DFT results

[revPBE] zinc-blende GaN (F-43m) (remark: without LO-TO splitting): maximum zone-center phonon frequency (no LO-TO splitting) = 547 cm^-1 [experiment: highest zone-centre phonon 552 cm⁻¹]
[PBE+D3(BJ)] VSn3S6Se2 (P2/m), +0.8% biaxial strain in the (001) plane: lattice parameter a = 6.445 angstrom, unit-cell parameter b = 3.610 angstrom, unit-cell parameter c = 11.40 angstrom, D_calc = 4.744 g/cm3, mean distance to the closest neighbouring atom = 2.528 angstrom, distance from vanadium to the closest atom in its first coordination shell = 2.429 angstrom